When LuNbN$_2$ (space group #194) is calculated with r2SCAN, the computed E$_g$^dir is 0.34 eV.
In the lab, LiLuMo2O8 (scheelite-type, I41/a) shows a band gap of 3.58 eV. When LiLuMo$_2$O$_8$ (space group #82) is calculated with HSE06, the computed E$_g$^dir is 4.44 eV.
When CoMoF6 (space group R-3) is calculated with r2SCAN+U, the largest local moment is 2.65 μB and the min(E$_{non}$-FM) − E$_{FM}$ is -22 meV per magnetic atom.
When KPt4As2 (space group Cmmm) is calculated with r2SCAN, the enthalpy of formation is -0.44 eV/atom.
When Rh$_2$IrPt (space group #164) is calculated with r2SCAN, the ρ is 17.26 g/cm3, the E$_{coh}$ per atom is 5.92 eV/atom and the DOS at E$_F$ is 1.183 per eV per atom.
We ran HSE06 on Na$_2$CN$_2$ (space group #12) and found that its magnetic moment is 0.00 μ_B/atom.
When Na2MnScO3F (space group P63mc) is calculated with r2SCAN+U, the magnetic moment is 0.00 μ_B/atom.
We ran PBE on ZrTaW (space group #74) and found that its K$_0$ is 182 GPa.
We ran PBE on Ag$_2$YScO$_4$ (space group #12) and found that its volume per atom is 15.5 A^3/atom.
When HoLuS3 (space group R3) is calculated with r2SCAN+rVV10, the E$_{hull}$ (compound itself excluded from the hull) is 30 meV per atom.
When Ba$_3$In$_2$P$_4$ (space group #15) is calculated with r2SCAN, the ρ is 4.65 g/cm3, the E$_{hull}$ (compound itself excluded from the hull) is -27 meV per atom and the E$_{coh}$ per atom is 3.74 eV/atom.
We ran r2SCAN on Ni$_2$Sb$_3$Te (space group #148) and found that its magnetic moment is 0.00 μ_B/atom.
When (NO2)CoNF4 (space group P2/m) is calculated with r2SCAN+U+rVV10, the magnetic moment is 0.00 μ_B/atom.
Measurements on SrCO3 (Pnma) find a volume of 12.76 Å³/atom (diffraction). We ran r2SCAN on SrCO$_3$ (space group #160) and found that its volume per atom is 12.8 A^3/atom.
When Li$_2$Ba(O$_2$)$_2$ (space group #122) is calculated with r2SCAN, the magnetic moment is 0.00 μ_B/atom.
We ran HSE06 on B$_2$CN$_2$ (space group #6) and found that its computed E$_g$^dir is 1.43 eV.
We ran r2SCAN on Zr$_3$Be$_5$Zn (space group #189) and found that its current spin polarization P (majority minus minority) is 0.0 %.
When Li7N2Cl (space group R-3m) is calculated with DD-r2SCANH, the offset of the lowest direct gap above the band gap computed with DD-r²SCANH is 0.12 eV.
We ran HSE06 on LiLuMgTe$_3$ (space group #160) and found that its computed E$_g$^dir is 2.81 eV.
We ran r2SCAN on NbGeSb (space group #129) and found that its magnetic moment is 0.00 μ_B/atom.
We ran PBE on SmRh (space group #62) (remark: 4f moments left out) and found that its magnetic moment is 0.00 μ_B/atom.
We ran r2SCAN on Be$_{14}$C$_5$N$_3$ (space group #166) and found that its magnetic moment is 0.00 μ_B/atom.
We ran PBE on CsLiMnP$_2$ (space group #119) and found that its computed band-gap energy is 0.00 eV.
We ran r2SCAN on VCoB$_8$ (space group #10) and found that its ρ is 4.39 g/cm3, its E$_{hull}$ (compound itself excluded from the hull) is 82 meV per atom, its E$_{coh}$ per atom is 6.11 eV/atom and its DOS at E$_F$ is 0.20 per eV per atom.
When Ca(OH)$_2$ (space group #164) (orbitals: Ca H O) is calculated with r2SCAN+rVV10, the monolayer CBM Ca(s) fraction is 28 %, the Ca d-orbital contribution to the CBM of an isolated layer is 5 %, the monolayer CBM H(s) fraction is 19 %, the monolayer CBM O(s) fraction is 11 % and the proportion of oxygen p states at the bottom of the conduction band of a free-standing single layer is 3 %.
We ran r2SCAN on Ca$_4$MnS$_5$ (space group #129) and found that its largest local moment is 3.90 μB, its volume magnetization μ$_{0M}$ is 0.00 T and its min(E$_{non}$-FM) − E$_{FM}$ is -570 meV per magnetic atom.
When Mg2Pt2Zn (space group I4/mmm) is calculated with r2SCAN, the computed band-gap energy is 0.00 eV.
When LuBiF6 (space group P312) is calculated with HSE06, the magnetic moment is 0.00 μ_B/atom.
When NaMnO2 (C2/m) is measured, the ordered moment is 2.92 μB (for Mn). We ran r2SCAN on alpha-NaMnO$_2$ and found that its largest local moment is 3.22 μB, its volume magnetization μ$_{0M}$ is 0.00 T and its min(E$_{non}$-FM) − E$_{FM}$ is -73 meV per magnetic atom.
We ran r2SCAN+rVV10 on TlBiPo$_2$ (space group #227) and found that its K$_0$ is 35 GPa.
When CrVO$_4$ (space group #109) (gap: HSE06, wavelength: 589, thickness: 500) is calculated with r2SCAN+U, the computed E$_P$ at the smallest direct gap is 0.00 eV.
When YPdAs (space group #194) is calculated with r2SCAN, the magnetic moment is 0.00 μ_B/atom.